First-principles data

## HfMoN2 (space group P-6m2), +1.6% biaxial strain in the (10-10) plane
PBE results
density of states within about 0.2 eV of the Fermi energy: 0.266 states/eV per atom
⟨v_F⟩: 2.504 10⁵ m/s

## 3C-elemental silver
PBE+D3(BJ) results
density of states within about 0.2 eV of the Fermi energy: 0.265 states/eV per atom
⟨v_F⟩: 14.16 10⁵ m/s
G_VRH: 34.54 GPa
Young's modulus (Voigt–Reuss–Hill average): 93.95 GPa
elastic stiffness coefficient c11: 136.1 GPa
elastic stiffness coefficient c12: 99.79 GPa
observed: shear modulus 30.3 GPa (fcc), Young's modulus 82.5 GPa (293 K, isotropic value from measured elastic constants), C11 124 GPa (fcc, 298 K), C12 93.4 GPa (fcc, 298 K)

## BaHfFe2Si2 (space group P4mm, no. 99), biaxially strained by -0.8% in the (100) plane
LDA results
density of states within about 0.2 eV of the Fermi energy: 0.699 states/eV per atom
E_strain: 1.202 meV/atom
average in-plane normal stress (+ tensile, − compressive): -1.176 GPa

## WMoN2 (space group P-3m1, no. 164), ε_[1-100] = +1.5%, uniaxial
PBE results
density of states within about 0.2 eV of the Fermi energy: 0.435 states/eV per atom
⟨v_F⟩: 7.333 10⁵ m/s

## TiPtSTe3, sheet, +1.5% biaxial strain in its plane
PBEsol results
remark: doubtful
density of states within about 0.2 eV of the Fermi energy: 0.208 states/eV per atom

## Ag3CuNi2Sn2 (space group Amm2, no. 38)
PBE results
remark: doubtful
density of states within about 0.2 eV of the Fermi energy: 0.444 states/eV per atom

## Cd4SSe2Te (space group Pmm2, no. 25)
rev-vdW-DF2 results
density of states within about 0.2 eV of the Fermi energy: 0.197 states/eV per atom

## TaNb3AsP3 (space group Pmm2, no. 25), uniaxial ε_[100] = +1.5%, ε_⊥ = 0
PBEsol results
remark: doubtful
density of states within about 0.2 eV of the Fermi energy: 0.117 states/eV per atom

## V2Si3C5 (space group P3m1, no. 156)
PBEsol results
density of states within about 0.2 eV of the Fermi energy: 0.434 states/eV per atom

## GaAlNP (space group Pm), +4.5% shear strain between [010] and [100]
PBE results
density of states within about 0.2 eV of the Fermi energy: 0.072 states/eV per atom
E_strain: 5.125 meV/atom
stress in shear: 2.306 GPa

## Fe3CoMnNi (space group P4mm), +3.6% shear strain between [001] and [110]
LDA results
remark: doubtful
density of states within about 0.2 eV of the Fermi energy: 1.579 states/eV per atom

## PdAuAl4 (space group R-3m, no. 166), at 5 gigapascals
PBE results
density of states within about 0.2 eV of the Fermi energy: 0.336 states/eV per atom

## NiCo2SiGe (space group P-6m2), -3% biaxial strain in the (0001) plane
PBE results
density of states within about 0.2 eV of the Fermi energy: 0.746 states/eV per atom
E_strain: 29.59 meV/atom
average in-plane normal stress (+ tensile, − compressive): -13.44 GPa

## CuSn4As3 (space group P-6m2, no. 187)
PBEsol results
density of states within about 0.2 eV of the Fermi energy: 0.478 states/eV per atom

## Hf2Zr3C5 (space group R-3m, no. 166)
PBE results
density of states within about 0.2 eV of the Fermi energy: 0.149 states/eV per atom

## LiNd2AgSb4 (space group P-4m2, no. 115)
PBE results
remark: doubtful
density of states within about 0.2 eV of the Fermi energy: 0.868 states/eV per atom
DOS spin polarization near E_F: 54.08 %

## Mo2Ti3N5 (space group I4/mmm, no. 139)
r2SCAN results
density of states within about 0.2 eV of the Fermi energy: 0.502 states/eV per atom

## In3AlN2P2 (space group P3m1, no. 156)
PBEsol results
density of states within about 0.2 eV of the Fermi energy: 0.090 states/eV per atom

## antiperovskite Ti3InC (space group Pm-3m)
LDA results
density of states within about 0.2 eV of the Fermi energy: 0.689 states/eV per atom

## In2NP (space group P-6m2)
optB88-vdW results
remark: doubtful
density of states within about 0.2 eV of the Fermi energy: 0.220 states/eV per atom

## Nb2O3Se (space group P3m1, no. 156)
r2SCAN results
density of states within about 0.2 eV of the Fermi energy: 0.985 states/eV per atom

## Si4GeC3 (space group P-43m, no. 215)
PBE+D3(BJ) results
remark: doubtful
density of states within about 0.2 eV of the Fermi energy: 0.115 states/eV per atom

## Rh2NiCu2Al5 (space group C2/m, no. 12)
PBE results
density of states within about 0.2 eV of the Fermi energy: 0.310 states/eV per atom

## Pb3SnO (space group Pm-3m, no. 221)
PBE results
remark: doubtful
density of states within about 0.2 eV of the Fermi energy: 0.206 states/eV per atom

## CoIr (space group R-3m, no. 166), using the CoFe cell parameters
PBEsol results
density of states within about 0.2 eV of the Fermi energy: 1.169 states/eV per atom
⟨v_F⟩: 4.520 10⁵ m/s
DOS spin polarization near E_F: 9.69 %
maximum local spin moment: 0.720 μ_B
Drude plasma energy ħω_p averaged over directions: 8.816 eV
basal-plane Drude plasma energy ħω_p: 9.051 eV

## Pd3Ag3Sn2 (space group Pmm2, no. 25)
r2SCAN results
density of states within about 0.2 eV of the Fermi energy: 0.353 states/eV per atom

## ZnSnN2 (zinc tin nitride) (space group P-6m2, no. 187)
rev-vdW-DF2 results
density of states within about 0.2 eV of the Fermi energy: 0.225 states/eV per atom

## PbGe3 (space group P6_3mc, no. 186)
PBEsol results
density of states within about 0.2 eV of the Fermi energy: 0.196 states/eV per atom

## NiSi (nickel monosilicide) (space group Pmmn, no. 59), ε_[010] = +1.2%, uniaxial
WC results
density of states within about 0.2 eV of the Fermi energy: 0.274 states/eV per atom
⟨v_F⟩: 5.746 10⁵ m/s

## CuSn3O4, isolated sheet, +6% in-plane uniaxial strain perpendicular to the shortest lattice vector
PBEsol+D3 results
density of states within about 0.2 eV of the Fermi energy: 0.327 states/eV per atom
maximum local spin moment: 0.006 μ_B

## HfZr3CN3 (space group P3m1, no. 156), sheared by +0.75% between the [1-100] and [0001] axes
r2SCAN results
density of states within about 0.2 eV of the Fermi energy: 0.255 states/eV per atom
E_strain: 0.243 meV/atom
stress in shear: 0.861 GPa

## CsNO (space group Amm2, no. 38)
PBEsol results
density of states within about 0.2 eV of the Fermi energy: 1.310 states/eV per atom
⟨v_F⟩: 1.866 10⁵ m/s